Ni1 Rh8 (#139), (001) slab, 3.8 Å thick film | DFT-HSE06 | computed band gap 0.00 eV
Cr3 Si2 Ti3 (#155) | revTPSS | computed band gap 0.00 eV
Mg4 Ni1 O5 (#12), (100) slab, 17.1 Å thick film | DFT-HSE06 | maximum local spin moment 1.728 μB
GeS (germanium(II) sulfide) (#11), point defect Pb_{Ge}, 4.17% Pb doping | DFT-HSE06 | computed widest gap in the density of states around EF 0.964 eV | computed energy of the lowest unoccupied state relative to the highest occupied state 0.964 eV [measured: undoped GeS (Pnma): band gap = 1.59 eV (single crystal, room-temperature absorption)]
F3 Na1 (#166), (11-20) slab, 5.6 Å thick film | DFT-PBEsol | ionization potential (IP) 7.67 eV
Cd1 Hg2 Te4 Zn1 (#111), neutral point defect Vac_{Cd}, 32-atom host supercell, chemical potentials taken from the elemental phases | DFT-r2SCAN (remark: doubtful) | energy of formation 2.21 eV
Cs1 K1 P1 Sb1 Zn2 (#12) | DFT-r2SCAN (remark: doubtful) | average electron effective mass 0.47 m₀
GeSi7 (P-4m2), Sb substituting for Ge, 1 in 4 | r²SCAN+SOC | computed widest gap in the density of states around EF 0.583 eV | computed energy of the lowest unoccupied state relative to the highest occupied state 0.000 eV
Al6 Co1 La1 (#123), point defect Ge_{Al} (5-fold site), on 1 of 24 sublattice sites | AM05 | N(E) within ~0.4 eV of EF 0.375 states/eV per atom
Mo4 Se3 Te5 (#6), point defect Al_{Mo} (site 4 of 4), 12.5% Al doping | r²SCAN+rVV10 | length of lattice vector a 6.069 Å | b-axis length 3.494 Å | c 13.95 Å | avg. dopant–NN distance (6 neighbors) 2.664 Å | change in cell volume per atom 3.513 %
P1 S3 Sr1 (#14), point defect Se_{S} (site 1 of 3), on 1 of 24 sublattice sites | DFT-HSE06 | length of lattice vector a 6.782 Å | b-axis length 7.661 Å | c 11.48 Å | average distance from the dopant site to its nearest neighbor 2.182 Å | change in cell volume per atom 0.731 %
Sn3PtS5Se3 (Pm), Br substituting for S (site 1 of 5), 1 in 10 | DFT-PBEsol | computed widest gap in the density of states around EF 0.540 eV | computed energy of the lowest unoccupied state relative to the highest occupied state 0.000 eV
Hf3N4 (trihafnium tetranitride) (#166), (11-20) slab, 8.5 Å thick film | DFT-PBEsol | ionization potential (IP) 3.41 eV
Mg7AgSi4 (P-1), close pair | MACE-MPA-0 (machine-learned potential) | pair interaction energy (negative = attractive) 0.115 eV
Co1 Fe1 Sb2 Ti2 (#122), neutral point defect Vac_{Sb}, 24-atom host supercell, chemical potentials taken from the elemental phases | DFT-PBEsol | energy of formation 4.79 eV
Co4 Cu1 Ni4 Ru5 (#6) | DFT-r2SCAN (remark: doubtful) | mixing energy relative to Co2Ni2Cu3 and Co2Ni2Ru3 in the R3m structure 36.12 meV/atom